Simulation summary

- Bi2 O9 Si3 in P6_3/m, hexagonal: HSE K_HSE06 46.4 GPa, shear modulus (HSE06) 42 GPa, HSE06 Young's modulus 97 GPa
- MgCd2ZnTe4 in I-4: HSE06+D3 K_HSE06 47 GPa, shear modulus (HSE06) 16 GPa, HSE06 Young's modulus 42 GPa, average sound speed v_avg 1.905 km s⁻¹, smallest directional shear modulus 9.1 GPa
- Ga2 Te6 Zn3 in C2, monoclinic: HSE K_HSE06 36 GPa, shear modulus (HSE06) 21.7 GPa, HSE06 Young's modulus 54 GPa
- Bi4 Pd4 Zr3 in I-42m, tetragonal: HSE K_HSE06 102.8 GPa, shear modulus (HSE06) 41 GPa, HSE06 Young's modulus 108 GPa
- Li1 O9 P3 Sr1 in P-1, triclinic: HSE K_HSE06 46 GPa, shear modulus (HSE06) 31 GPa, HSE06 Young's modulus 75 GPa
- Rh2Cd5 in Pbam: HSE K_HSE06 98 GPa, shear modulus (HSE06) 33 GPa, HSE06 Young's modulus 90 GPa
- MgCdO2 in R-3m: HSE K_HSE06 152.6 GPa, shear modulus (HSE06) 76 GPa, HSE06 Young's modulus 196 GPa
- pseudobrookite CoTi2O5: HSE K_HSE06 193 GPa, shear modulus (HSE06) 73 GPa, HSE06 Young's modulus 194 GPa
- CuZn2GaTe4 in I-42m: HSE06+D3 K_HSE06 57 GPa, shear modulus (HSE06) 26 GPa, HSE06 Young's modulus 69 GPa, average sound speed v_avg 2.345 km s⁻¹, smallest directional shear modulus 16.5 GPa
- perovskite KZnF3 in Pm-3m, cubic: HSE K_HSE06 77.5 GPa, shear modulus (HSE06) 37 GPa, HSE06 Young's modulus 97 GPa [experimental value: bulk modulus 79.97 GPa (cubic perovskite, 295 K, adiabatic, from single-crystal elastic constants, ultrasonic pulse), shear modulus 39.2 GPa (Voigt average of measured elastic constants)]
- Na1 Pr1 Te2 in R-3m, rhombohedral: HSE K_HSE06 28 GPa, shear modulus (HSE06) 17 GPa, HSE06 Young's modulus 43 GPa
- Ca3PN in Pm-3m: HSE K_HSE06 68 GPa, shear modulus (HSE06) 58 GPa, HSE06 Young's modulus 135 GPa
- SrZn(CO3)2 in R-3: HSE K_HSE06 91 GPa, shear modulus (HSE06) 33 GPa, HSE06 Young's modulus 87 GPa
- Ca3 Mo2 O7 in Cmc2_1, orthorhombic: HSE K_HSE06 158 GPa, shear modulus (HSE06) 70 GPa, HSE06 Young's modulus 182 GPa
- FeSi-type OsSi: HSE K_HSE06 246.9 GPa, shear modulus (HSE06) 105 GPa, HSE06 Young's modulus 276 GPa
- Ni1 O4 Sb2 in P4_2/mbc, tetragonal: HSE K_HSE06 60 GPa, shear modulus (HSE06) 22 GPa, HSE06 Young's modulus 59 GPa
- BaZn(CO3)2 in R-3: HSE K_HSE06 80 GPa, shear modulus (HSE06) 26 GPa, HSE06 Young's modulus 70 GPa
- Ag2 B1 Ga1 Se4 in P1, triclinic: HSE K_HSE06 64.5 GPa, shear modulus (HSE06) 21 GPa, HSE06 Young's modulus 57 GPa
- Ag2 Cu1 S4 Sb1 in I-4, tetragonal: HSE K_HSE06 55 GPa, shear modulus (HSE06) 18 GPa, HSE06 Young's modulus 47.7 GPa
- triclinic CuV2O6: HSE (remark: relaxed again to a volume 23% larger than its try's) K_HSE06 42 GPa, shear modulus (HSE06) 31 GPa, HSE06 Young's modulus 75 GPa
- SrIn2P2 in P63/mmc: HSE K_HSE06 57 GPa, shear modulus (HSE06) 38 GPa, HSE06 Young's modulus 94 GPa
- BaTi5O11 in P21/c: HSE K_HSE06 140 GPa, shear modulus (HSE06) 72 GPa, HSE06 Young's modulus 184 GPa
- As3 Rb1 Zn4 in P4/mmm, tetragonal: HSE K_HSE06 35 GPa, shear modulus (HSE06) 20 GPa, HSE06 Young's modulus 49.8 GPa
- Cu3MgV4O14 in P1: HSE K_HSE06 71 GPa, shear modulus (HSE06) 33 GPa, HSE06 Young's modulus 85 GPa